compound  symmetry  system  method  remark  top optical phonon [cm-1]  observed
Ba$_2$TiSnO$_6$  No. 225  +0.8% (001) biaxial strain  DFT-PBEsol  without LO-TO splitting  739  -
AuSiAs  No. 216  -  DFT (LDA)  without LO-TO splitting  182  -
Mn$_2$GeMoO$_7$  No. 8  -  PET-OMat-S (machine-learned potential)  without LO-TO splitting  867  -
TaSe$_2$  -  2D slab  MACE-MPA-0 (machine-learned potential)  without LO-TO splitting  235  -
WZrS4  P-6m2  -  PBE+D3(BJ)  without LO-TO splitting  408  -
rhombohedral Sb$_2$Se$_3$  No. 166  -  optB88-vdW  without LO-TO splitting  199  Sb2Se3 (Pnma): highest zone-centre phonon = 213 cm⁻¹ (at 300 K, by Raman spectroscopy, on a single crystal)
BiAs  No. 160  -  PET-OMAD-S (machine-learned potential)  without LO-TO splitting  149  -
In$_2$O$_3$  No. 61  -  DFT-PBEsol  without LO-TO splitting  595  In2O3 (Ia-3): highest zone-centre phonon = 636 cm⁻¹ (at 10 K, by Raman spectroscopy, on a single crystal)
Ga$_3$Al$_4$As$_7$  No. 160  R3m site ordering, fraction of unlike pairs = 29%  DFT-PBE  without LO-TO splitting  370  -
antifluorite K$_2$S  -  -  PBE+D3(BJ)  without LO-TO splitting  173  -
Y$_2$ScBN$_4$  No. 10  -  DFT-PBEsol  without LO-TO splitting  693  -
MgSc$_2$C$_2$  No. 187  +1% (0001) biaxial strain  DFT (LDA)  doubtful; without LO-TO splitting  608  -